Simulation summary

| crystal | symmetry | case | functional | remark | result | measured |
|---|---|---|---|---|---|---|
| ZnSiN2 | Ima2 | - | revPBE+D3(BJ) | doubtful | electronic DOS in a window of about ±0.2 eV centered on the Fermi energy 0.035 states/eV per atom | - |
| L10 AuCu | - | (001) plane strained biaxially by +1% | PBE+SOC | doubtful | average Fermi velocity 9.173 10⁵ m/s | - |
| AgCuAl2 | P4mm | [100] axis strained uniaxially by +3% | PBE | - | electronic DOS in a window of about ±0.2 eV centered on the Fermi energy 0.365 states/eV per atom | - |
| Ni7Zn6Ge2 | Fd-3m | - | PBE | - | cell parameter a 11.51 Å | a = 11.469 Å (filled Ni2Ti type, X-ray diffraction) |
| Pb4TeSe3 | Pm-3m | - | PBE | - | volume per atom 31.9 Å³/atom | - |
| MoHfS4 | Cmmm | - | PBEsol | - | E_form -0.93 eV per atom | - |
| cubic GaP | - | - | GFN1-xTB (tight binding) | - | Vickers hardness HV from an empirical formula 5.958 GPa; longitudinal wave speed cL in a polycrystal 5.717 km s⁻¹; isotropic aggregate VS 3.261 km s⁻¹; θD from elastic constants 382.0 K | Knoop hardness = 945 kgf/mm² (zincblende), longitudinal speed of sound = 6.33 km/s, transverse speed of sound = 3.75 km/s, Debye temperature = 460 K (zincblende, 0 K) |
| orthorhombic Ag3Sn | - | (001) plane strained biaxially by +2.4% | MACE-MPA-0 (machine-learned potential) | - | volume per atom 19.9 Å³/atom | unstrained Ag3Sn (Pmmn): volume = 18.49 Å³/atom (diffraction) |
| MgIn2TiN4 | P-6m2 | - | PBEsol | - | volume per atom 13.2 Å³/atom | - |
| CdHgZnS3 | P3m1 | (0001) plane strained biaxially by -2% | PBE+D3(BJ) | - | calculated VBM–CBM gap 0.52 eV | - |
| PtV2P2Br2 | C2/m | under uniaxial strain of +2% in the [100] direction, other dimensions fixed | PBE | - | mean NN distance 2.428 Å; distance from vanadium to the closest atom in its first coordination shell 2.322 Å; longest V bond length in the first coordination shell 2.383 Å | - |
| ordered Hf0.25Ti0.75 | P4/mmm | - | PBEsol | - | electronic DOS in a window of about ±0.2 eV centered on the Fermi energy 1.800 states/eV per atom | - |